η-AuSn4 (Ccce, No. 68) (-1.2% biaxial strain in the (100) plane) was studied in PET-MAD-S 1.6 (machine-learned potential), where its average volume per atom equals 25.3 Å³ per atom. In experiments on unstrained AuSn4 (Aea2), the volume is 24.84 Å³/atom (diffraction).
rhombohedral ordered Mg0.5Zn0.5O (R-3m, No. 166) was studied in r2SCAN, where its computed min. direct gap equals 3.685 eV. When Mg0.5Zn0.5O (alloy, P63mc) is measured, the band gap is 4.5 eV (film).
AgLiSe (P4/mmm) was studied in PET-OMAD-S (machine-learned potential), where its average volume per atom equals 23.0 Å³ per atom.
orthorhombic hafnium germanate (HfGeO4) (Pmmn, No. 59) was studied in PBE, where its mean distance to the closest neighbouring atom equals 1.933 Å and its average distance from the Ge site to its 4 nearest neighbors equals 1.919 Å.
Within PBE, Ta2O5 (Cm) (-0.8% uniaxial strain along [001]) is found to have a longest Ta bond length in the first coordination shell of 2.280 Å and an average Poisson strain of 0.181 %.
rutile (titania) (+2% uniaxial strain along [001], other dimensions held) was studied in PBE (remark: without LO-TO splitting), where its highest phonon wavenumber at q = 0 (without LO–TO splitting) equals 750 cm^-1. Measurements on unstrained TiO2 (rutile, P42/mnm) find a highest zone-centre phonon of 826 cm⁻¹ (Raman).
wurtzite zinc(II) oxide (P6_3mc, No. 186) (-2% uniaxial strain along [11-20]) was studied in PET-MAD-S 1.6 (machine-learned potential) (remark: without LO-TO splitting), where its highest phonon wavenumber at q = 0 (without LO–TO splitting) equals 548 cm^-1. When unstrained ZnO (P63mc) is measured, the highest zone-centre phonon is 551.7 cm⁻¹ (single crystal, 10 K, inelastic neutron scattering).
Au4Ga4S3Se5 (P3m1) was studied in optB86b-vdW (remark: doubtful: it includes the strain energy of another functional's geometry), where its E_f equals -0.11 eV/atom.
SnOS (P213) (+2% uniaxial strain along [110]) was studied in B3LYP, where its computed min. direct gap equals 1.205 eV.
Within PBE+D3(BJ), kesterite CZTSe (-3% uniaxial strain along [001]) is found to have a computed band gap Eg of 0.00 eV. Experimentally, unstrained Cu2ZnSnSe4 (kesterite, I-4) has a band gap of 1.0 eV (approximate value).
Within PET-OMAD-S (machine-learned potential), tetragonal Hf2SnSiO8 (I-4m2, No. 119) (-4.5% biaxial strain in the (110) plane) is found to have an average volume per atom of 11.4 Å³ per atom.
Within PET-MAD-S 1.6 (machine-learned potential), SnSi7C8 (R3m) (+6.75% shear strain between [11-20] and [1-100]) is found to have a strain energy Es of 27.05 meV per atom and a shear stress τ of 11.79 GPa.
rhombohedral scandium indium gallium oxide ScInGa2O6 (R3, No. 146) was studied in PBEsol, where its low-frequency dielectric constant equals 16.4.
hcp ruthenium metal (P6_3/mmc, No. 194) (+3.38% shear strain between [0001] and [1-100]) was studied in PBE (remark: without LO-TO splitting), where its highest phonon wavenumber at q = 0 (without LO–TO splitting) equals 256 cm^-1.
Sr2HfPbO6 (Fm-3m) was studied in LAK, where its computed band gap Eg equals 3.77 eV.
hexagonal hafnium tantalum nitride HfTaN2 (P-6m2, No. 187) (+1% uniaxial strain along [0001]) was studied in PET-OMAD-S (machine-learned potential), where its average volume per atom equals 10.9 Å³ per atom.
Na2Zn2O3 (P43212) was studied in r2SCAN, where its average electron effective mass equals 0.29 mₑ.
Within rVV10, MoSTe (P3m1) (+2% biaxial strain in the (0001) plane, other dimensions held) is found to have a strain energy Es of 10.33 meV per atom and a mean in-plane stress (negative in compression) of 3.576 GPa.
Within GLLB-SC, monoclinic zirconium tungsten oxide ZrWO5 (Pm, No. 6) (+2% biaxial strain in the (001) plane) is found to have a hole effective mass (harmonic mean over directions) of 2.706 mₑ.
orthorhombic AgSbPCl (Amm2, No. 38) (at 3 GPa) was studied in LDA, where its average DOS within approximately ±0.2 eV of the Fermi level equals 0.193 states/eV per atom.
trigonal Fe-Pt-Ni compound FePtNi (P3m1, No. 156) (+2% biaxial strain in the (0001) plane) was studied in SevenNet-l3i5 (machine-learned potential), where its strain energy Es equals 8.233 meV per atom and its mean in-plane stress (negative in compression) equals 4.215 GPa.
Within r2SCAN, B4PAsSb2 (P3m1) is found to have a computed min. direct gap of 0.804 eV.
Within HSE06@PBE, Ga5PAs4 (Cm) is found to have a computed min. direct gap of 1.491 eV. In the lab, GaP0.2As0.8 (alloy, F-43m) shows a band gap of 1.67 eV (polycrystal, 1e+17 carriers per cm³, 300 K, direct, electroreflectance).
Within SevenNet-l3i5 (machine-learned potential), orthorhombic W-Rh-Co compound W2Rh3Co3 (Amm2, No. 38) is found to have an average volume per atom of 13.4 Å³ per atom.
Within LAK, orthorhombic Ru2Nb3C2N3 (Amm2, No. 38) is found to have an average volume per atom of 11.0 Å³ per atom.
SbGaSe2Te (Cm) (-1% biaxial strain in the (100) plane) was studied in PBE+D3(BJ), where its average DOS within approximately ±0.2 eV of the Fermi level equals 0.333 states/eV per atom, its strain energy Es equals 1.306 meV per atom and its mean in-plane stress (negative in compression) equals -0.783 GPa.
Within PET-OMat-S (machine-learned potential), tetragonal cobalt ruthenium silicide CoRuSi2 (P4mm, No. 99) is found to have a softest optical mode frequency at q = 0 (negative if unstable) of 148.6 cm^-1.
rhombohedral Ga2NP (R-3m, No. 166) was studied in LDA, where its average DOS within approximately ±0.2 eV of the Fermi level equals 0.279 states/eV per atom and its mean Fermi speed equals 8.806 10⁵ m/s.
Within HSE06+D3(BJ), rhombohedral Cd3Hg2S3Se2 (R3m, No. 160) (-0.5% biaxial strain in the (0001) plane) is found to have a computed min. direct gap of 0.621 eV.
orthorhombic Ni-Ag-Al compound NiAg2Al5 (Pmm2, No. 25) (+1.2% biaxial strain in the (001) plane) was studied in PBEsol, where its longest Ag bond length in the first coordination shell equals 3.024 Å and its out-of-plane strain normal to (001) equals -1.139 %.
tetragonal lead zirconium tin oxide Pb2ZrSnO6 (P4/mmm, No. 123) was studied in HSE06@PBE, where its computed min. direct gap equals 3.606 eV.
trigonal Co-Ni-Cu-Sn compound CoNi3Cu2Sn6 (P-3m1, No. 164) was studied in PBEsol, where its average DOS within approximately ±0.4 eV of the Fermi level equals 0.515 states/eV per atom.